{"compound": "MgCdZn2Se4", "space_group": "P3m1", "system": "point defect Mg_Cd[0], supercell of 32 atoms", "method": "DD-r2SCANH", "calculated widest gap near the Fermi level [eV]": 2.820, "calculated gap between filled and empty levels [eV]": 2.820}
{"compound": "CaFeTeO6", "space_group": "P312", "system": "point defect H_i[0], supercell of 27 atoms", "method": "HSE", "remark": "doubtful", "calculated widest gap near the Fermi level [eV]": 1.144}
{"compound": "Sc2InAlN4", "space_group": "Cmmm", "system": "point defect Hf_Sc, on 1 of 8 sublattice sites", "method": "HSE", "calculated widest gap near the Fermi level [eV]": 1.805, "calculated gap between filled and empty levels [eV]": 0.000}
{"compound": "Cs4RuO4", "space_group": "I4/m", "system": "point defect N_O, on 1 of 16 sublattice sites", "method": "HSE", "remark": "not the ground state", "calculated widest gap near the Fermi level [eV]": 1.950, "calculated gap between filled and empty levels [eV]": 1.950, "net spin moment of the cell [μB]": 7, "largest spin moment on one atom [μB]": 1.184}
{"compound": "α-B", "system": "point defect Be_B (6-fold site), on 1 of 48 sublattice sites", "method": "GW (G₀W₀@r2SCAN)", "calculated widest gap near the Fermi level [eV]": 1.172, "calculated gap between filled and empty levels [eV]": 0.361, "measured": "undoped B (phase not stated): band gap = 1.55 eV (298 K)"}
{"compound": "HgCrF6", "space_group": "R-3", "system": "neutral Cr vacancy, 32-atom cell", "method": "B1WC", "remark": "doubtful", "calculated widest gap near the Fermi level [eV]": 0.613}
{"compound": "Ag3AuS2", "space_group": "C2/c", "system": "point defect V_Ag[0] (12-fold site), supercell of 24 atoms", "method": "HSE", "calculated widest gap near the Fermi level [eV]": 1.699, "calculated gap between filled and empty levels [eV]": 0.000}
{"compound": "NaO", "space_group": "P63/mmc", "method": "GGA-PBEsol", "calculated widest gap near the Fermi level [eV]": 1.774, "calculated gap between filled and empty levels [eV]": 1.774}
{"compound": "Cs3AuO", "space_group": "P63/mmc", "method": "r²SCAN", "calculated widest gap near the Fermi level [eV]": 1.655, "calculated gap between filled and empty levels [eV]": 1.655}
{"compound": "ZnAl4O7", "space_group": "C2/c", "system": "point defect V_O[0] (site 2 of 4), supercell of 48 atoms", "method": "HSE", "calculated widest gap near the Fermi level [eV]": 4.401, "calculated gap between filled and empty levels [eV]": 4.401}
{"compound": "1T-PtS2", "system": "point defect Co_Pt, 5.56% Co-doped", "method": "HSE", "calculated widest gap near the Fermi level [eV]": 0.883, "calculated gap between filled and empty levels [eV]": 0.000, "measured": "undoped PtS2 (P-3m1): band gap = 0.95 eV (layer-type structure)"}
{"compound": "strontium orthostannate (Sr2SnO4)", "space_group": "Cmce, No. 64", "system": "rhenium dopant on a tin site, sublattice concentration 1/4", "method": "HSE", "calculated widest gap near the Fermi level [eV]": 2.513, "calculated gap between filled and empty levels [eV]": 2.513, "net spin moment of the cell [μB]": 3, "measured": "undoped Sr2SnO4 (Cmce): optical gap = 4.6 eV (roughly, at an unstated temperature, by optical absorption)"}
{"compound": "BeZn3Te4", "space_group": "I-42m", "system": "point defect Bi_Te, on 1 of 16 sublattice sites", "method": "HSE", "calculated widest gap near the Fermi level [eV]": 2.079, "calculated gap between filled and empty levels [eV]": 0.000}
{"compound": "Cd4Zn2S3Te3", "space_group": "P1", "method": "HSE", "calculated widest gap near the Fermi level [eV]": 0.996, "calculated gap between filled and empty levels [eV]": 0.996}
{"compound": "Cs2NaLi3As2", "space_group": "Pm", "system": "point defect Hg_Na, on 1 of 4 sublattice sites", "method": "r²SCAN", "calculated widest gap near the Fermi level [eV]": 0.328, "calculated gap between filled and empty levels [eV]": 0.100}
{"compound": "AgCNS", "space_group": "Pnnm", "system": "point defect Cd_Ag, on 1 of 8 sublattice sites", "method": "DD-r2SCANH", "calculated widest gap near the Fermi level [eV]": 1.848, "calculated gap between filled and empty levels [eV]": 1.817, "net spin moment of the cell [μB]": 1, "largest spin moment on one atom [μB]": 0.248, "measured": "AgCNS (C2/c): band gap = 3.4 eV (powder, nanostructure, diffuse reflectance)"}